DFT results

| formula | symmetry | case | method | remark | result | expt. |
|---|---|---|---|---|---|---|
| TaP | I41md | [001] axis strained uniaxially by -1.2% | PET-MAD-S 1.6 (machine-learned potential) | without LO-TO splitting | ω_max(Γ) 394 cm⁻¹ | unstrained TaP (I41md): highest zone-centre phonon = 411 cm⁻¹ (single crystal, Raman at room temperature) |
| PbZn3SeTe3 | Pmm2 | - | HSE06 | - | effective mass of electrons 0.26 mₑ | - |
| Ga3B2P5 | Imm2 | - | PET-MAD-S 1.6+D3(BJ) (machine-learned potential) | - | min. optical phonon freq. at Γ (imag. as negative) 100.1 cm⁻¹; lattice thermal conductivity at 300 K, averaged over x, y and z 52.24 W/(m·K); mean κ_lat of the monoisotopic crystal at T = 300 K 55.38 W/(m·K) | - |
| MnCo2Pb3 | Cmmm | - | PBEsol | without LO-TO splitting | ω_max(Γ) 222 cm⁻¹ | - |